Computed values

WGe in P-6m2 was studied in r2SCAN meta-GGA, where its average DOS within approximately ±0.2 eV of the Fermi level equals 0.279 states/eV per atom, its average Fermi velocity equals 5.118 10⁵ m/s, its Drude plasma energy ħω_p averaged over directions equals 3.586 eV, its bare in-plane plasma frequency ωp,ab equals 2.900 eV, its Drude plasma energy ħω_p along the c axis equals 4.666 eV and its direction-averaged resistivity scaling figure of merit (ρ0λ) equals 22.32 10⁻¹⁶ Ω m².

Within PBEsol0, Cd3HgS4 in P-4m2 is found to have a theoretical VBM–CBM gap of 2.0 eV.

Within PET-MAD-S 1.6 (machine-learned potential), rock-salt BaSe in Fm-3m (-1.5% uniaxial strain along [110]) is found to have a direction-averaged lattice contribution to the thermal conductivity at 300 K of 9.111 W m⁻¹ K⁻¹ and an average κL at 300 K (isotopically pure) of 9.368 W m⁻¹ K⁻¹.

HfSiC2 in R3m (-1% uniaxial strain along [0001]) was studied in MACE-MPA-0 (machine-learned potential), where its E(ε) − E(0) equals 0.965 meV per atom and its applied uniaxial stress (σ > 0 for tension) equals -2.302 GPa.

Within AM05, ε-Ti2N is found to have an average DOS within approximately ±0.2 eV of the Fermi level of 0.465 states/eV per atom.

Within DFT (PBEsol), delafossite CuGaO2 in R-3m is found to have an elastic stiffness coefficient c44 of 29.83 GPa, a Poisson's ratio (Hill) of 0.336, a polycrystalline P-wave velocity of 6.297 km/s, a speed of sound (shear waves, polycrystal) of 3.129 km/s and a Debye temperature (elastic) of 470.9 K.

Within GW (G0W0@PBE), 2H-LiNbS2 (under 12 GPa) is found to have a theoretical VBM–CBM gap of 1.0 eV.

ordered ZnTe0.75Se0.25 in P-43m, no. 215 was studied in DFT (PBEsol), where its average volume per atom equals 27 Å³ per atom.

Within r2SCAN meta-GGA, rhombohedral GeTe (remark: without LO-TO splitting) is found to have a maximum zone-center phonon frequency (no LO-TO splitting) of 156 cm-1. Experimentally, it has a highest zone-centre phonon of 123 cm⁻¹ (Raman).

Within DFT (PBEsol), C1 Hf1 N2 Zr2 in I4/mmm, no. 139 is found to have a ΔHf of -1.6 eV atom⁻¹.

Within DFT (PBEsol), baddeleyite-type HfO2 is found to have an average volume per atom of 11 Å³ per atom. Experiment gives it a volume of 11.53 Å³/atom (diffraction).

Within DFT-LDA, Al1 Ga2 N3 in Imm2, no. 44 is found to have an average volume per atom of 11 Å³ per atom.

rock-salt CaTe was studied in PW91, where its theoretical VBM–CBM gap equals 1.4 eV. Measurements on CaTe (Fm-3m) find an optical gap of 4.1 eV.

Mg3 O4 Sr1 in Pm-3m, no. 221 was studied in HSE06@PBE, where its theoretical VBM–CBM gap equals 3.8 eV.

B2 P1 Sb1 in P-4m2, no. 115 (under 6 GPa) was studied in DFT (PBEsol), where its mh* (harmonic average over directions) equals 0.238 m0.

ordered ZnS0.5Se0.5 in P-4m2, no. 115 (+1.5% biaxial strain parallel to (001)) was studied in DFT (PBEsol), where its Hill-averaged shear modulus GH equals 31.19 GPa, its VRH-averaged elastic modulus E equals 81.26 GPa, its elastic stiffness coefficient c11 equals 118.4 GPa, its elastic stiffness coefficient c12 equals 32.86 GPa and its elastic stiffness coefficient c13 equals 56.59 GPa.

Within DFT (PBEsol), InBN2 in P-4m2 (+1% biaxial strain in the (110) plane) is found to have an out-of-plane strain normal to (110) of -1.052 %.

Au1 Li3 in Fm-3m, no. 225 ([001] axis strained uniaxially by +1.5%) was studied in DFT (PBE), where its average volume per atom equals 15 Å³ per atom. As measured, unstrained Au1 Li3 (Fm-3m) has a volume of 15.64 Å³/atom (diffraction).

Within DFT (PBEsol), wurtzite BP is found to have a K0 of 170 GPa. As measured, BP (F-43m) has a bulk modulus of 173 GPa.

LiHgP in F-43m was studied in PET-OMAD-S (machine-learned potential), where its Hill-averaged shear modulus GH equals 31.07 GPa, its VRH-averaged elastic modulus E equals 79.49 GPa, its elastic stiffness coefficient c11 equals 92.57 GPa, its elastic stiffness coefficient c12 equals 43.65 GPa, its elastic stiffness coefficient c44 equals 36.47 GPa and its Poisson's ratio (Hill) equals 0.279.

Within DFT (PBEsol), ordered Sn0.125Si0.875 in P-4m2, no. 115 (with the lattice vectors of GeSi7) is found to have an average nearest-neighbour interatomic distance of 2.343 Å and a mean bond length between the Sn site and its 4 nearest neighbours of 2.492 Å.

Within DFT (PBEsol), c-BN (+1% biaxial strain parallel to (001)) is found to have a Hill-averaged shear modulus GH of 377.4 GPa, a VRH-averaged elastic modulus E of 841.7 GPa, an E(ε) − E(0) of 3.127 meV per atom, a half-trace of the in-plane stress tensor (compression negative) of 8.591 GPa and a Poisson's ratio (Hill) of 0.115. As measured, unstrained BN (cubic, F-43m) has a Young's modulus of 890 GPa (polycrystal, sintered single-phase compact) and a Poisson's ratio of 0.12. As measured, unstrained BN (zincblende, F-43m) has a shear modulus of 399 GPa (single crystal, Brillouin scattering).

Ir2 Sr1 in Fd-3m, no. 227 (+1.5% biaxial strain parallel to (001)) was studied in DFT-LDA, where its theoretical VBM–CBM gap equals 0.0 eV. As measured, unstrained Ir2 Sr1 (Fd-3m) has a band gap of 0 eV (a metal, no gap).

Within DFT (PBE), ordered Mo0.5W0.5C in Pmm2, no. 25 (superlattice with 1/1 periodicity) is found to have an average DOS within approximately ±0.4 eV of the Fermi level of 0.189 states/eV per atom, a Drude plasma energy ħω_p averaged over directions of 3.760 eV and a direction-averaged resistivity scaling figure of merit (ρ0λ) of 19.76 10⁻¹⁶ Ω m².